{"compound": "indium aluminum phosphide (InAlP2)", "space_group": "#115", "system": "uniaxial strain ∥ [100]: -3.6%", "method": "PET-OMat-S (machine-learned potential)", "volume [Å³ per atom]": 23.0}
{"compound": "LiNi2Sn", "space_group": "Fm-3m", "method": "r2SCAN", "volume [Å³ per atom]": 13.2, "observed": "volume 13.25 Å³/atom (diffraction)"}
{"compound": "kotulskite (PdTe)", "method": "r2SCAN", "volume [Å³ per atom]": 21.8, "observed": "volume 21.17 Å³/atom (diffraction)"}
{"compound": "Ga3P2As", "space_group": "#119", "method": "WC", "volume [Å³ per atom]": 21.0}
{"compound": "rock-salt TiC", "space_group": "#225", "method": "PBE", "volume [Å³ per atom]": 10.2, "observed": "volume 10.13 Å³/atom (diffraction)"}
{"compound": "ScAg4", "space_group": "I4/m", "method": "PET-OMAD-S (machine-learned potential)", "volume [Å³ per atom]": 17.1, "observed": "volume 17.58 Å³/atom (diffraction)"}
{"compound": "Pd", "space_group": "#225", "system": "at 20 GPa", "method": "PBE", "volume [Å³ per atom]": 14.0, "observed": "Pd (Fm-3m) at ambient pressure: volume 14.75 Å³/atom (diffraction)"}
{"compound": "MgAlSi", "space_group": "P4/nmm", "method": "PBE", "volume [Å³ per atom]": 18.4}
{"compound": "potassium thallium oxide (KTlO2)", "space_group": "#166", "method": "PBEsol", "volume [Å³ per atom]": 15.5}
{"compound": "rubidium lanthanum sulfide (RbLaS2)", "space_group": "#166", "method": "optB88-vdW", "volume [Å³ per atom]": 30.8, "observed": "volume 30.54 Å³/atom (293 K, diffraction)"}
{"compound": "cubic Li3Bi", "method": "PBEsol", "volume [Å³ per atom]": 18.3}
{"compound": "ω-Ti", "system": "uniaxial strain ∥ [1-100]: +0.5%", "method": "GFN1-xTB (tight binding)", "volume [Å³ per atom]": 18.3, "observed": "unstrained Ti (P63/mmc): volume 17.66 Å³/atom (diffraction)"}